First-principles data

According to optB88-vdW, a sheet of Bi2InSbTe6 (remark: doubtful) has a conduction band minimum below the vacuum level of 4.7 eV. At the PET-MAD-S 1.6 (machine-learned potential) level, monoclinic Al2InO6Sc (P2_1/c) (+1% biaxial strain in the (001) plane) shows a strain-induced change in total energy of 1.958 meV atom⁻¹ and a mean in-plane stress (negative in compression) of 2.799 GPa. According to LAK, tetragonal Ge2MgO7Sr2 (P-42_1m) (remark: doubtful: it includes the strain energy of another functional's geometry) has an E_form of -2.7 eV/atom. According to DFT (PBEsol), tetragonal ordered HgCaAs0.5Sb0.5 (P4mm) (on the lattice of Na2Ca2AsSb) has a computed band gap Eg of 0.0 eV. According to DFT (PBEsol), rutile TiO2 (P42/mnm) has a lowest Γ-point phonon frequency excluding acoustic modes (imaginary reported as negative) of 89.42 1/cm. At the rev-vdW-DF2 level, α-selenium monobromide (+0.8% biaxial strain in the (010) plane) shows a cell volume per atom of 29 Å^3/atom. As measured, unstrained SeBr (Aea2) has a volume of 31.48 Å³/atom (diffraction). At the PBE+D3(BJ) level, hexagonal GaSe (gallium selenide) (P-6m2) shows a Voigt–Reuss–Hill shear modulus of 19.47 GPa, a VRH Young's modulus of 48.27 GPa, a single-crystal elastic constant C11 of 92.43 GPa, a single-crystal elastic constant C12 of 25.01 GPa and a single-crystal elastic constant C13 of 11.31 GPa. Experiment gives GaSe (P-6m2) a C11 of 105 GPa (Brillouin scattering by Chiang et al.), a C12 of 32.5 GPa (Brillouin scattering by Chiang et al.) and a C13 of 12 GPa (295 K, ultrasound). According to DFT (r2SCAN), tetragonal Ge2Ru2Th (I4/mmm) (+1.6% uniaxial strain along [110]) has a lowest Γ-point phonon frequency excluding acoustic modes (imaginary reported as negative) of 87.34 1/cm. According to RPBE, trigonal As6Ga5Sb (P31m) has an electronic DOS in a window of about ±0.4 eV centered on the Fermi energy of 0.168 states/eV per atom. According to DFT-LDA, tetragonal Bi (bismuth) (P4/nmm) (at 4.5 GPa) has an electronic DOS in a window of about ±0.2 eV centered on the Fermi energy of 0.504 states/eV per atom and a ⟨vF⟩ of 14.38 10⁵ m/s. According to DFT (PBEsol), a two-dimensional crystal of Se2SnTe2Zr (+1.2% biaxial strain in its plane) has a computed band gap Eg of 0.0 eV. According to HSE06@PBE, orthorhombic ordered Cd0.5Zn0.5S (Ima2) has a computed band gap Eg of 2.4 eV. At the EAM (force field) level, cubic Pd5Zr (F-43m) shows a bulk elastic modulus of 185 GPa. At the r2SCAN+rVV10 level, trigonal ordered Cd1.5Mg0.5CoO3 (P31m) (remark: not the ground state) shows an electronic DOS in a window of about ±0.4 eV centered on the Fermi energy of 0.352 states/eV per atom, a spin polarization near the Fermi level of -95.62 % and a maximum local spin moment of 2.426 μ_B. According to PBE+D3(BJ), rhombohedral GaInO6Zn3 (R3m) (+3% uniaxial strain along [0001]) has an electron effective mass of 0.16 mₑ. Experimentally, unstrained GaInO6Zn3 (R-3m) has an electron mass of 0.2 m_e (Seebeck coefficient against carrier density). At the MACE-MPA-0 (machine-learned potential) level, trigonal Al2BiO6Y (P-3m1) shows a Voigt–Reuss–Hill shear modulus of 65.56 GPa, a VRH Young's modulus of 173.8 GPa, a single-crystal elastic constant C11 of 207.8 GPa, a single-crystal elastic constant C12 of 130.8 GPa, a single-crystal elastic constant C13 of 139.0 GPa and a single-crystal elastic constant C33 of 275.1 GPa. According to PET-OMat-S (machine-learned potential), cubic BiHg2 (Fd-3m) has a lowest Γ-point phonon frequency excluding acoustic modes (imaginary reported as negative) of -42.57 1/cm. At the DFT (PBEsol) level, VC (P-6m2) (-1% biaxial strain in the (0001) plane) shows a unit-cell edge length a of 2.778 Å, a c lattice constant of 2.667 Å, a density of 5.865 g/cm3, a mean nearest-neighbor separation of 2.086 Å, a shortest center-to-vertex distance in the C coordination polyhedron of 2.086 Å and a longest C bond length in the first coordination shell of 2.086 Å. As measured, unstrained VC (Fm-3m) has a density of 5.77 g/cm³ (specific gravity). At the DFT (PBE) level, rhombohedral BiCu3S3 (R-3) (+0.8% biaxial strain in the (0001) plane) shows a strain-induced change in total energy of 0.829 meV atom⁻¹ and a mean in-plane stress (negative in compression) of 0.872 GPa. According to rev-vdW-DF2, orthorhombic GeF2 (germanium difluoride) (P2_12_12_1) has a cell volume per atom of 16 Å^3/atom. Experiment gives it a volume of 16.73 Å³/atom (diffraction). According to PBE+D3(BJ), orthorhombic Sb2Se3 (antimony selenide) (Pnma) (-4.5% uniaxial strain along [001], other dimensions held) has a harmonic average of the effective mass of holes over crystal directions of 0.333 mₑ, a strain-induced change in total energy of 11.68 meV atom⁻¹ and an applied uniaxial stress (σ > 0 for tension) of -3.262 GPa. At the MACE-MPA-0 (machine-learned potential) level, Mg3CdO4 (C2/m) shows a Voigt–Reuss–Hill shear modulus of 80.46 GPa and a VRH Young's modulus of 202.1 GPa. At the DFT (PBE) level, tetragonal Ba2NbO6Sn (P4/mmm) shows a density of 6.513 g/cm3, a mean nearest-neighbor separation of 2.231 Å, a unit-cell edge length a of 4.193 Å, a c lattice constant of 8.444 Å and a ⟨dNN⟩ (Nb site, 6-fold coordination) of 2.052 Å. At the DFT (PBE) level, monoclinic HfNbO8V2 (C2/m) (spins alternating (110) planes) shows a maximum local spin moment of 1.387 μ_B and a total energy referenced to the ferromagnetically initialised calculation of 93.27 meV per V atom. At the GFN1-xTB (tight binding) level, 8H-SiC (P63mc) (+1.5% uniaxial strain along [11-20], other dimensions held) shows a strain-induced change in total energy of 3.099 meV atom⁻¹ and an applied uniaxial stress (σ > 0 for tension) of 5.803 GPa. According to HSE06@PBE, Ca5Ga2As6 (Pbam) (at 0.5 GPa) has a computed lowest direct band-gap energy E_dir of 0.736 eV. At the DFT (PBE) level, monoclinic F6LaLu (P2/m) (remark: doubtful; without LO-TO splitting) shows an ω_max(Γ) of 440 1/cm. According to HSE06@PBE, monoclinic AlTaO4 (aluminum tantalate) (C2/m) (+1.5% uniaxial strain along [010]) has a computed lowest direct band-gap energy E_dir of 6.173 eV. According to HSE06@PBE, tetragonal ordered Sr0.5Ca0.5HfO3 (P4/mmm) (at 12 GPa) has a computed lowest direct band-gap energy E_dir of 5.711 eV. According to PBE0@PBE, SnGeC14 (P-4m2) (at 8 GPa) has a computed band gap Eg of 3.4 eV. According to vdW-DF, 1T-ferrous chloride (on the lattice of FeBr2) has a computed band gap Eg of 0.0 eV. At the DFT (PBE) level, La2Au2SnAs (P-6m2) (-3% biaxial strain in the (0001) plane, other dimensions held) shows an electronic DOS in a window of about ±0.2 eV centered on the Fermi energy of 0.905 states/eV per atom and a mean in-plane stress (negative in compression) of -7.109 GPa.